Calculated properties

Compound	Space group	System	lab value	Method	Result
ScGeAsO6	P312	-	-	DFT (r2SCAN)	bulk modulus 199 GPa
lanthanum oxide iodide (LaOI)	P4/nmm	-	-	r²SCAN+rVV10	G 23 GPa; E 56 GPa
Sr3WO6	P21/c	temperature: 300	-	DFT (r2SCAN)	largest principal value of the r2SCAN BTE lattice thermal conductivity tensor at 300 K 1.57 W/mK; isotopically pure average lattice thermal conductivity at 300 K (r2SCAN, BTE) 1.46 W/mK; Γ_4ph/Γ_total of heat-carrying phonons at 300 K (r2SCAN, BTE) 8.1 %; r2SCAN BTE mean free path Λ50 at 50% thermal conductivity accumulation at 300 K 15.6 nm; κph,a (300 K, r2SCAN BTE) 1.38 W/mK; lattice contribution to the thermal conductivity along b at 300 K (Boltzmann transport, r2SCAN meta-GGA) 1.45 W/mK
ZnSnF4	Pnna	(001) surface	-	DFT (r2SCAN)	surface energy γ 0.28 J m-2
Ni6PtO8	Fm-3m	-	-	r²SCAN+U+rVV10	magnetic moment per atom 0.00 μ_B/atom
hafnium(IV) silicate (HfSiO4)	I4_1/amd	-	static permittivity = 9.71 (powder, LCR meter at 1 MHz)	DFT (r2SCAN)	static dielectric constant ε0 11.6
In3AlGeSiAs4	Pmn21	-	-	Kwant, on bands from HSE06 with spin-orbit coupling	peak forward tunneling current density 5.6 log₁₀ of A/cm²; zero-bias specific tunnel resistance -6.8 log₁₀ of Ω cm²; reverse tunneling current at VR = 0.3 V 6.5 log₁₀ of A/cm²
Lu5Y5Pt8Cu2Sn2Sb8	I-4	-	-	DFT (r2SCAN)	magnetic moment per atom 0.00 μ_B/atom
ordered Na0.5Li0.5N3	Pnma	-	-	r²SCAN+rVV10	calculated density 1.82 g cm⁻³; energy relative to competing phases 49 meV atom⁻¹; E_coh 4.11 eV/atom
LiNbIrGa	F-43m	carriers: electrons	-	a model fitted to full electron-phonon transport (PBEsol, on bands fitted to HSE06's, with spin-orbit coupling)	n-type PF_max (averaged over directions, model fitted to full electron-phonon matrix elements) 43 μW/(cm K²)
ordered Mg2.5Hg0.5Ga	I4/mcm	-	-	DFT (r2SCAN)	formation enthalpy -0.12 eV/atom
CuHg2GaTe4	P-42m	-	-	r²SCAN+rVV10	calculated density 7.08 g cm⁻³; energy relative to competing phases 16 meV atom⁻¹; E_coh 2.56 eV/atom
BaIr4Ge4	I4/m	-	-	Meep, on r²SCAN	photomask dense-line image contrast 97.8 %; two-pitch best-focus delta of the mask 5.6 nm
VW4Mo4	Fmmm	-	-	DFT (r2SCAN)	bulk modulus 287 GPa
SrCdSnGeO6	R3	(10-17) surface	-	DFT (r2SCAN)	surface energy γ 0.90 J m-2
suanite (dimagnesium diborate)	-	-	Mg2B2O5 (phase not stated): Young's modulus = 264.6 GPa (single crystal, whisker, along its axis)	DFT (r2SCAN)	G 66 GPa; E 168 GPa
Sr3LaO4	Pm-3m	-	-	DFT (r2SCAN)	optical transmission window width above the lowest-energy plasmon 0.32 eV; hyperbolic bandwidth 0.00 eV; C* 24; CIELAB L* 30; a* (CIE 1976 L*a*b*) -6; b* value 23
trimagnesium diantimonide (Mg3Sb2)	I-42d	temperature: 300, bands: hse06, carriers: electrons, doping: 19	-	perturbation theory (r²SCAN)	high-frequency dielectric constant ε∞ used in the AMSET calculation 8.4
Li2MnF4	P4_122	-	-	r²SCAN+U	G 27 GPa; E 69 GPa
YNiSb	P6_3mc	temperature: 300	YNiSb (F-43m): thermal conductivity = 2.3 W/(m K) (300 K, lattice part)	Boltzmann equation in PET-MAD, on a structure that the potential relaxed and DFT didn't	mean LTC at 300 K (phonon Boltzmann equation, machine-learned force field) 3.51 W/mK; largest eigenvalue of the κl tensor at 300 K (MLIP + BTE) 3.52 W/mK; lattice thermal conductivity along the least conductive direction at 300 K (BTE, machine-learned potential) 3.48 W/mK; κL anisotropy (max/min) at 300 K from the phonon BTE with an ML potential 1.01; MLIP-BTE average κ_lat at 300 K with no isotope scattering 3.57 W/mK; mean relative phonon linewidth at 300 K (BTE, machine-learning potential) 0.97 %
ZnBeSi2N4	I-4	-	-	DFT (r2SCAN)	calculated density 4.18 g cm⁻³; energy relative to competing phases 51 meV atom⁻¹; E_coh 5.35 eV/atom
ordered Ba4Sr0.5Ca0.5TiNb2O12	R-3m	-	-	DFT (r2SCAN)	volume per atom 14.6 Å³ per atom
CH2B3N3	Pmm2	gap: HSE06	-	the Bethe-Salpeter equation (on r²SCAN's bands)	BSE binding energy of the lowest singlet exciton 0.912 eV; energy of the first bright exciton relative to the lowest singlet exciton 0.000 meV; energy of the first non-dark singlet exciton relative to the lowest singlet 0.000 meV; total oscillator strength f_tot of the first bright exciton 4.30 per nm³; oscillator strength of the first bright exciton along its strongest polarization direction 12.9 per nm³; ΔEST 101.5 meV
NiZnAl2	Fm-3m	-	-	DFT (r2SCAN)	magnetic moment per atom 0.00 μ_B/atom
molybdic anhydride (MoO3)	P6_3/m	-	MoO3 (molybdite, orthorhombic, Pnma): density = 4.692 g/cm³ (294 K); MoO3 (orthorhombic, Pnma): cohesive energy = 2136 kJ/mol (atomization energy at 0 K)	DFT (r2SCAN)	calculated density 3.88 g cm⁻³; energy relative to competing phases 45 meV atom⁻¹; E_coh 5.56 eV/atom
SrAs2O6	P-31m	-	-	DD-r²SCANH with spin-orbit coupling	theoretical band-gap energy 7.26 eV
Mn2Ge	P4/nmm	-	-	DFT (r2SCAN)	formation enthalpy -0.18 eV/atom
Al4Si3N8	P3m1	-	-	DFT (r2SCAN)	bulk modulus 188 GPa
AsBrF2	Pca2_1	-	-	hybrid DFT (HSE06)	theoretical band-gap energy 5.31 eV
alpha-PdCl2	Pnnm	-	-	DFT (r2SCAN)	G 7 GPa; E 18 GPa
LuSe2S	Cmcm	start: r²SCAN	-	G0W0@r²SCAN	hot-electron lifetime at 2 eV (G0W0) 9.2 fs; electron IMFP at 2 eV (G0W0) 12.4 nm; quasihole lifetime at 2 eV from one-shot GW 15.7 fs; hole IMFP at 2 eV (G0W0) 7.1 nm; electron IMFP at 5 eV (G0W0) 3.7 nm
pyrochlore yttrium hafnate	-	-	-	DFT (r2SCAN)	high-frequency dielectric constant ε∞ (r2SCAN) 4.20